Simulation summary

- Pd2Si3 (space group P63/mmc): OFR2 atomic volume 15.6 Å³ per atom
- Y2O3 (yttrium(III) oxide) (space group #60), P = 10 GPa: SevenNet-l3i5 (machine-learned potential) atomic volume 13.6 Å³ per atom [experiment: Y2O3 (Ia-3) at ambient pressure: volume = 15.07 Å³/atom (298 K, diffraction)]
- LiZn2GaAl (space group #119): vdW-DF-C09 atomic volume 17.4 Å³ per atom
- Ba2PSbO6 (space group #225): DFT-r2SCAN atomic volume 13.1 Å³ per atom
- GaGeO3 (space group P-31m), -3.6% uniaxial strain along [11-20]: DFT-r2SCAN atomic volume 12.3 Å³ per atom
- MnCo (space group #51), P = 2 GPa: SOGGA atomic volume 9.8 Å³ per atom
- RhSbSe (space group #198): DFT-HSE06 atomic volume 19.7 Å³ per atom
- BaSrZnMoO6 (space group #216): SevenNet-0 (machine-learned potential) atomic volume 13.5 Å³ per atom
- GaAl2N3 (space group #164), +2% [11-20] uniaxial strain: DFT-PBEsol atomic volume 8.8 Å³ per atom
- PtNiGe (space group #129): DFT-HSE06 atomic volume 13.4 Å³ per atom
- Co3Ag2Al (space group #12): EAM (force field) atomic volume 14.2 Å³ per atom
- monoclinic gallia, -3% biaxial strain parallel to (001): DFT-PBEsol atomic volume 10.2 Å³ per atom [experiment: unstrained Ga2O3 (C2/m): volume = 10.44 Å³/atom (273 K, diffraction)]